1. Pd5SnP (P4/mmm): r2SCAN theoretical band gap 0.00 eV
2. ordered Ga0.5Al0.5Sb (P-4m2): LDA density 5.03 g/cc
3. BaCrHO2 (P4/mmm): r2SCAN compression modulus 134 GPa
4. Eu2Pd6P3 (P-62m): r2SCAN+rVV10 density 8.97 g/cc, E_compound − E_competing phases 19 meV per atom, cohesive energy (E_coh) 4.72 eV/atom, DOS(E_F) 0.63 per eV per atom
5. vanadyl molybdate (P4/n): r2SCAN+U density 4.01 g/cc
6. ordered RbNa0.5Li0.5Te (P4/nmm): r2SCAN+rVV10 density 3.69 g/cc, E_compound − E_competing phases 3 meV per atom, cohesive energy (E_coh) 2.80 eV/atom
7. Ba2LaReO6 (I4/m): HSE06 formation energy from the elements -2.64 eV/atom
8. Rh2BeAl (P4/mmm), compare: mixture: BEEF-vdW against the same mixture ΔE vs. competing-phase mixture (BEEF-vdW) -9 meV per atom
9. AlTiO3 (R32): PBE formation energy from the elements -2.84 eV/atom
10. Na2TiO3 (Imm2): r2SCAN+rVV10 theoretical band gap 3.97 eV
11. ZrNi4Hg (F-43m): r2SCAN density 10.93 g/cc, cohesive energy (E_coh) 4.44 eV/atom, DOS(E_F) 0.587 per eV per atom
12. K2CoO3 (Cmcm): r2SCAN+U theoretical E_g^dir 1.87 eV
13. BaBeTe2 (C2/c): HSE06 theoretical E_g^dir 2.62 eV
14. K3BP2 (P4_2/mnm): r2SCAN formation energy from the elements -0.45 eV/atom
15. B1 tantalum(IV) carbide: r2SCAN+rVV10 formation energy from the elements -0.72 eV/atom; vs experiment: formation enthalpy -142 kJ/mol, or -0.736 eV/atom (298 K)
16. Na3NiCoMnO6 (Cm): a test of r2SCAN+U's magnetic order (no splitting calculated) HSE06-calculated average altermagnetic (AM) splitting of opposite-spin bands 0.000 eV
17. (N2H4)(Se6Br4) (P-1): r2SCAN+D4 volume per atom 22.0 A^3/atom
18. Li3Ni2CoO6 (C2/m): r2SCAN+U volume per atom 8.3 A^3/atom
19. Li3In (P2_1/m): PBE formation energy from the elements -0.24 eV/atom
20. Ti2ClF5 (C2/m): r2SCAN+rVV10 density 3.01 g/cc, E_compound − E_competing phases 64 meV per atom, cohesive energy (E_coh) 5.28 eV/atom
21. β-lithium orthophosphate (Pmn2_1): HSE06 theoretical E_g^dir 8.13 eV; vs experiment: Li3PO4 (Pnma): optical gap 8.16 eV (single crystal, 293 K, optical absorption edge at K = 100 cm-1)
22. Y4MnFe3O12 (P21/c): r2SCAN net magnetization 0.00 μ_B/atom
23. AgNO3 (R-3c): HSE06 theoretical E_g^dir 3.88 eV, density 4.05 g/cc, E_compound − E_competing phases -104 meV per atom; vs experiment: AgNO3 (orthorhombic, Pbca): density 4.35 g/cm³
24. VZn3Ga3 (R-3m): r2SCAN density 6.96 g/cc, E_compound − E_competing phases 8 meV per atom, cohesive energy (E_coh) 2.64 eV/atom, DOS(E_F) 0.25 per eV per atom
25. Ag2SrSnTe4 (I222): HSE06 theoretical E_g^dir 0.07 eV
26. ordered K0.5Li0.5O (C2): r2SCAN volume per atom 12.8 A^3/atom
27. BeGeF4 (R3): HSE06+D3 volume per atom 14.4 A^3/atom
28. YCu3S3 (R-3): HSE06 theoretical E_g^dir 2.52 eV; vs experiment: YCu3S3 (trigonal, P-3): band gap 1.78 eV (conductivity)
29. titanous chloride (C2/c): r2SCAN+U+rVV10 net magnetization 0.25 μ_B/atom
30. HgHfF6 (R-3): r2SCAN+rVV10 volume per atom 15.1 A^3/atom
31. LuScB8 (Cmmm): r2SCAN density 5.32 g/cc, E_compound − E_competing phases 15 meV per atom, cohesive energy (E_coh) 6.35 eV/atom, DOS(E_F) 0.11 per eV per atom
32. KGdSiTe4 (P2_1): r2SCAN+rVV10 density 5.07 g/cc, E_compound − E_competing phases 8 meV per atom, cohesive energy (E_coh) 3.83 eV/atom